Computed values

Measurements on unstrained NbN (P-6m2) find a volume of 10.44 Å³/atom (diffraction).
Q: What does PET-MAD-S 1.6 (machine-learned potential) give for WC-type NbN (-1.5% biaxial strain in the (0001) plane)?
A: The volume is 10.7 Å³ per atom.

Task: estimate the DFT-PBEsol result for ordered Zr0.5Ti0.5S2 in P-4m2, #115 (at 2 GPa).
Answer: volume 18.4 Å³ per atom